DFT results

baghdadite (Ca3ZrSi2O9) by BLYP → electronic dielectric constant 3.23
NdAlO3 (R-3c) by RPBE → electronic dielectric constant 4.54
KTiO(AsO4) (Pna2_1) by RPBE → electronic dielectric constant 3.60
rutile SnO2 (P4_2/mnm) by revPBE+D3 → electronic dielectric constant 4.68; vs lab value: electronic permittivity = 4.05 (average over crystal directions)
Bi4Ge3O12 (I-43d) by PBE+D3 → electronic dielectric constant 4.65; vs lab value: electronic permittivity = 4.335 (cubic eulytite, single crystal, 300 K, IR reflectivity)
Li3BO3 (P21/c) by revPBE+D3 → electronic dielectric constant 2.65
TlTiO(PO4) (Pna21) by r2SCAN+D3 (remark: D3 may have made this false) → electronic dielectric constant 4.24
orthorhombic Bi2S3 by PBE → electronic dielectric constant 12.2; vs lab value: electronic permittivity = 10.9 (orthorhombic)
scheelite-type LiGdF4, r2SCAN-optimized structure by r2SCAN with independent particles and HSE06's gap → electronic dielectric constant 2.16
sphalerite (ZnS) by r2SCAN → electronic dielectric constant 5.33; vs lab value: electronic permittivity = 5.2 (sphalerite)
scheelite-type PbMoO4, r2SCAN-optimized structure by r2SCAN with independent particles and HSE06's gap → electronic dielectric constant 5.13
BaZnF4 (barium zinc fluoride) (Cmc2_1) by HSE06 → electronic dielectric constant 2.29